{"compound": "ordered Ta0.5Nb0.5Rh3", "space_group": "P4/mmm", "system": "under biaxial strain of -3% in the (001) plane", "method": "r2SCAN", "density of states within about 0.2 eV of the Fermi level [states/eV per atom]": 0.501, "energy relative to the unstrained cell [meV/atom]": 42.50, "mean in-plane stress, positive in tension [GPa]": -16.27}
{"compound": "CrSi2", "space_group": "Fddd", "method": "SevenNet-0 (machine-learned potential)", "lowest optical phonon at the zone centre (negative if imaginary) [cm⁻¹]": 114.8}
{"compound": "FeNi2Pt3", "space_group": "P1", "system": "atomic ordering with P1 symmetry", "method": "r2SCAN", "density [g/cm³]": 15.56, "mean distance to the nearest neighbour [Å]": 2.561, "lattice constant a [Å]": 5.401, "lattice constant b [Å]": 5.955, "lattice constant c [Å]": 5.974}
{"compound": "Zn2TiO4", "space_group": "I4/mmm", "method": "MACE-MPA-0 (machine-learned potential)", "volume [Å³ per atom]": 11, "measured": "Zn2TiO4 (P4322): volume = 10.81 Å³/atom (diffraction)"}
{"compound": "C2Ge5Pb3Si4", "space_group": "R3m", "method": "PET-OMAD-S (machine-learned potential)", "shear modulus (Hill average) [GPa]": 19.40, "Young's modulus (Hill average) [GPa]": 53.08, "elastic constant C11 [GPa]": 87.41, "elastic constant C12 [GPa]": 48.23, "elastic constant C13 [GPa]": 57.28, "elastic constant C33 [GPa]": 109.8}
{"compound": "AuI", "space_group": "Cmcm", "method": "r2SCAN+D3(BJ)", "formation energy [eV per atom]": -0.2, "measured": "AuI (P42/ncm): formation enthalpy = 0 eV/atom (298 K)"}
{"compound": "F3Kr", "space_group": "P21/c", "method": "HISS+SOC", "remark": "doubtful", "mean electron effective mass [electron masses]": 5.17}
{"compound": "ZrSnS2Se2", "system": "sheet, +1% biaxial strain in its plane", "method": "LDA", "calculated band gap [eV]": 0.0}